Calculated properties

Compound	Space group	System	Method	Result	experiment
V4Co5Sb5	I-4	+1% biaxial strain in the (100) plane	r2SCAN	strain energy 2.797 meV atom⁻¹; average in-plane stress (tensile positive) 2.672 GPa	-
Sn$_2$HfSe$_5$S	Cm	on the lattice of Sn2PtSe5S	rev-vdW-DF2	density of electronic states g(E) within roughly 0.2 eV on either side of the Fermi level 0.123 states/eV per atom	-
MnAuCoGe	F$\bar{4}$3m	-	r2SCAN	ΔH$_f$ 0.03 eV per atom	-
Mn$_3$Ga	Pmm2	-	HSE06	ΔH$_f$ 0.06 eV per atom	-
NaAg$_2$PCl$_6$	R3	-	SevenNet-0+D3(BJ) (machine-learned potential)	average volume per atom 28.4 Å³/atom	-
BaPtS$_3$	P6$_3$/mmc	-	HSE06	computed direct band gap 1.897 eV	-
BaPd$_3$Ge	Imma	-	HSE06	density of electronic states g(E) within roughly 0.2 eV on either side of the Fermi level 0.374 states/eV per atom	-
Ba$_2$MgZnN	P4/mmm	-	rev-vdW-DF2	density of electronic states g(E) within roughly 0.2 eV on either side of the Fermi level 0.658 states/eV per atom	-
TaMnPd$_6$	P4/mmm	at 10 GPa	HSE06	bulk modulus 231 GPa	-
CHF$_3$	P6$_3$	at 3 GPa	HSE06+D3	a 4.916 Å; lattice parameter c 4.793 Å; D$_{calc}$ 2.318 g/cc; mean nearest-neighbour (NN) spacing 1.237 Å; mean radius of the first coordination shell around the fluorine site 1.340 Å	-
ScCu$_5$	F$\bar{4}$3m	-	PET-MAD-S 1.6 (machine-learned potential)	bulk modulus 114 GPa	-
InGa$_5$Al$_2$P$_2$As$_6$	Fmm2	-4.5% biaxial strain in the (001) plane	PBEsol	hole effective mass (harmonic mean over directions) 0.147 m₀; strain energy 35.84 meV atom⁻¹; average in-plane stress (tensile positive) -5.861 GPa	-
HfV$_2$Se$_6$	C2/m	on the lattice of HfPt2Se6	rev-vdW-DF2	magnetic moment per atom 0.25 μB per atom	-
Al5GaInAs7	R3m, #160	-	HSE06	elastic-constant Debye temperature T$_D$ 363.3 K	-
NbCoCu4	F-43m	+1.5% biaxial strain in the (001) plane	r2SCAN	D$_{calc}$ 9.007 g/cc; mean nearest-neighbour (NN) spacing 2.472 Å; shortest Nb nearest-neighbour distance 2.744 Å; longest Nb bond length in the first coordination shell 2.897 Å; perpendicular strain ε$_⊥$ along the (001) normal -1.260 %	-
10H-ZnS	P63mc	+1.5% shear strain between [11-20] and [1-100]	mBJ	computed band gap 3.72 eV	unstrained ZnS (β, F-43m): band gap = 3.6 eV (0 K)
BeMg$_4$Se$_3$Te$_2$	Imm2	-	PBEsol	ΔH$_f$ -0.91 eV per atom	-
ZrS	P4/nmm	+1% uniaxial strain along [100]	PBEsol	density of electronic states g(E) within roughly 0.2 eV on either side of the Fermi level 0.660 states/eV per atom; average Fermi velocity 5.033 10⁵ m/s; strain energy 0.342 meV atom⁻¹; stress along the uniaxial loading direction (positive for tension) 0.813 GPa	-
HfNbZrS6	R3	-	HSE06	computed band gap 0.00 eV	-
PdNi$_2$AsTe	P2$_1$/m	-	SevenNet-0 (machine-learned potential)	Hill shear modulus 14.57 GPa; isotropic Young's modulus in the Voigt–Reuss–Hill (VRH) scheme 41.10 GPa; VRH Poisson's ratio 0.410; longitudinal wave speed c$_L$ in a polycrystal 3.433 km s⁻¹; speed of sound (shear waves, polycrystal) 1.338 km s⁻¹; elastic-constant Debye temperature T$_D$ 174.3 K	-
ZrMoWN$_3$	Imm2	-	PBEsol	D$_{calc}$ 10.35 g/cc; mean nearest-neighbour (NN) spacing 1.999 Å; a 2.878 Å; lattice parameter b 3.925 Å; lattice parameter c 11.73 Å; average distance from the W site to its 4 nearest neighbors 1.991 Å	-
Ga$_2$BiSbO$_8$	Immm	-	PBEsol	Hill shear modulus 82.21 GPa; isotropic Young's modulus in the Voigt–Reuss–Hill (VRH) scheme 214.3 GPa; VRH Poisson's ratio 0.303; longitudinal wave speed c$_L$ in a polycrystal 6.323 km s⁻¹; speed of sound (shear waves, polycrystal) 3.360 km s⁻¹; elastic-constant Debye temperature T$_D$ 497.1 K	-
rutile SnO$_2$	-	-	r2SCAN	computed band gap 1.77 eV	band gap = 3.6 eV (n-type)
Pt$_4$MgGa$_5$	Cm	+1% uniaxial strain along [001]	PBEsol	computed band gap 0.00 eV	-
ZnPtAg$_3$	Cm	-	r2SCAN	ΔH$_f$ -0.07 eV per atom	-
LaLiGa	P63/mmc	-	PBEsol	average volume per atom 22.3 Å³/atom	-
In3AlN3P	P3m1	-	r2SCAN	ΔH$_f$ -0.29 eV per atom	-
ordered Rb0.25Li0.75AlH	Pm	-	PET-OMAD-S (machine-learned potential)	ΔH$_f$ -0.06 eV per atom	-
VZr$_4$S$_6$Se$_4$	P3m1	-	rVV10	density of electronic states g(E) within roughly 0.4 eV on either side of the Fermi level 0.278 states/eV per atom; near-E$_F$ spin polarization 58.77 %; highest spin magnetic moment among all atomic sites 1.271 μB	-
akimotoite (MgSiO$_3$)	-	-1.5% uniaxial strain along [1-100]	PBEsol	average volume per atom 8.8 Å³/atom	unstrained MgSiO3 (R-3): volume = 8.75 Å³/atom (diffraction)
LaAuZn	Pnma	-	HSE12s+SOC	density of electronic states g(E) within roughly 0.4 eV on either side of the Fermi level 0.562 states/eV per atom	-
RuLaSr2O6	P-1, #2	-	vdW-DF-cx	magnetic moment per atom 0.30 μB per atom	-